Computed values

Compound  Space group  System  Functional  Computed bandgap energy [eV]  expt.
InGa3N3Sb  Pm  -  GGA-PBEsol  0.0  -
rhombohedral BFO  -  -  SCAN+rVV10  1.8  -
sodium niobium oxide  No. 99  -  TPSSh  2.6  NaNbO3 (Pbcm): band gap = 3.48 eV
SrPtGe₃  No. 107  ε = +3.6% along [001], all other strain components zero  HSE  0.0  unstrained SrPtGe3 (BaNiSn3 type, I4mm): band gap = 0 eV (a metal, no gap)
Ti6In2O  Fm-3m  -  PBEsol+DMFT  0.0  -
W₃MoSe₂Te₆  No. 156  -  r²SCANh  0.6  -
strontium arsenide  No. 164  -  HSE03  1.0  -
CdInAsS  R3m  +1.5% uniaxial strain along [0001], other dimensions held  GGA-PBEsol  0.0  -
LiCdCl₃  No. 221  -  r²SCAN  2.6  -
ordered Mg₀.₇₅Zn₀.₂₅O  No. 12  under 6 GPa pressure  HSE  5.4  -
gallium sesquisulfide  No. 44  under biaxial strain of -0.5% in the (001) plane  LDA  1.3  unstrained Ga2S3 (Cc): band gap = 3.4 eV
MnRu₂Sb  No. 225  -  HSE  0.0  -
hafnium monoboride  No. 63  -  r²SCAN-L  0.0  HfB (cubic, Fm-3m): band gap = 0 eV (a metal, no gap)
CdZn₃S₃Se  No. 160  -  r²SCAN  1.9  -
Sr₃TiAl₂O₉  No. 164  under biaxial strain of -1% in the (0001) plane  r²SCAN  0.0  -
2H-tungsten telluride  -  under uniaxial strain of +1% in the [0001] direction  HSE  1.3  WTe2 (1T', 6-layer polytype): band gap = 0.06 eV (quantum spin Hall monolayer on bilayer graphene/6H-SiC, ARPES)
Ge6SSeTe4  P3m1  -  HSE  0.8  -
scandium tantalate  No. 109  -  SCAN0  5.8  -
bismuth telluride chloride  No. 186  -  PBE0@PBE  2.4  band gap = 0.7 eV (polar hexagonal layered, optical spectroscopy)
InAlB₂P₄  No. 25  -  HSE  1.1  -
MoCo  P4/mmm  -2% biaxial strain in the (001) plane  HSE  0.0  -
InGa2Al3N6  P3m1  -  HSE  2.6  -
TaVIr₆Al₄  No. 139  under uniaxial strain of +2.4% in the [001] direction  LDA  0.0  -
InGa₂N₃  No. 156  under biaxial strain of +2.4% in the (0001) plane  MN15-L  0.6  -
Cs₂CaH₂F₂  No. 139  under 1 GPa pressure  r²SCAN  4.0  -
In₂Ga₂BAs₅  No. 119  under uniaxial strain of +4.5% in the [110] direction  HSE  0.3  -
Mg₄Te₅O₃  No. 146  -  HSE  0.8  -
Cu3Au-type MnNi₃  -  -  r²SCAN  0.0  band gap = 0 eV (ordered fcc, metallic, no gap)
ordered GaP₀.₄As₀.₆  No. 119  with the lattice vectors of In₅P₂As₃  HSE  0.0  unstrained GaP0.4As0.6 (alloy, F-43m): band gap = 1.91 eV (300 K)
SnSi2Ge3  I-4m2  +2% uniaxial strain along [001], other dimensions held  LC-ωPBE  5.0  -
ordered In₀.₅Ga₀.₅N  No. 115  under 5 GPa pressure  B3PW91  1.8  In0.5Ga0.5N (alloy, wurtzite, P63mc): band gap = 1.75 eV (film, 295 K, optical absorption)
germanium(II) oxide  No. 129  -  HISS  3.2  -